First-principles data

iron (Fe) [Fm-3m, cubic], (001) face, 10.2 Å film by r²SCAN (remark: doubtful) => WF 4.99 eV; vs lab value: Fe (Im-3m): work function = 4.67 eV ((001) face)
PtAu3 (110) surface [P4/mmm, tetragonal], 8.1 Å film by TM => WF 5.24 eV
BaPt4Si4 (100) surface [I4/m, tetragonal], 8.4 Å film by HSE06 => WF 4.14 eV
MgLaPd [P-62m], (10-10) surface, 6.6 Å film by PBEsol => WF 2.81 eV
BaSrMg2Bi4 (100) surface [I4mm, tetragonal], 9.3 Å film by SOGGA => WF 3.54 eV
PdZn8 (110) surface [I4/mmm, tetragonal], 11.5 Å film by r2SCAN+SOC => WF 4.39 eV
TaMoO4 [I41md], (100) surface, 10.3 Å film by mBEEF => WF 4.47 eV
Pt2Ni (001) surface [I4/mmm, tetragonal], 22.0 Å film by HSEsol => WF 5.77 eV
BaCuSi [P-6m2], (11-20) surface, 8.2 Å film by LDA => WF 3.08 eV
WV2O6 (001) surface [P4_2/mnm, tetragonal], 4.3 Å film by PBEsol => WF 3.55 eV
Zr6PdIn (100) surface [I4/mmm, tetragonal], 6.6 Å film by HSE12s => WF 3.81 eV
plutonium ditelluride (PuTe2) [P4/nmm, tetragonal], (001) face, 8.7 Å film by BEEF-vdW => WF 4.86 eV
MnNi3 (100) surface [I4/mmm, tetragonal], 7.0 Å film by PBEsol => WF 4.72 eV
BaMg2PtAu (100) surface [I4mm, tetragonal], 8.7 Å film by r2SCAN+D3(BJ) => WF 3.20 eV
Zr6C3O2 (110) surface [C2/m, monoclinic], 14.1 Å film by BEEF-vdW => WF 3.49 eV
niobium disulfide (NbS2), sulfur-site arsenic (AsS) in a sheet, 1 in 24 by PBEsol => WF 5.39 eV
FeZn2 (001) surface [Cmcm, orthorhombic], 6.3 Å film by HISS => WF 4.49 eV
MnRuCoSi (110) surface [F-43m, cubic], 6.1 Å film by r²SCAN (remark: doubtful) => WF 4.54 eV
YHf2N3, (11-20) film, about 10 Å thick (on the ordered crystal's own axes) by SG4 => WF 2.79 eV
Sc5ZrRu6 [Immm], (001) surface, 6.7 Å film by PBEsol => WF 4.27 eV
ZrTaC2, (010) surface slab, about 9 Å thick, with W for the outermost Ta by PBEsol => WF 3.60 eV
InBiO2 (10-10) surface [P6_3/mmc, hexagonal], 14.5 Å film by HSE06 => WF 4.06 eV
Zr3Ir2RhAl3 (10-10) surface [P-62m, hexagonal], 12.2 Å film by r2SCAN+SOC => WF 4.03 eV
NbMo8 [I4/mmm], (110) surface, 20.0 Å film by MGGAC => WF 4.66 eV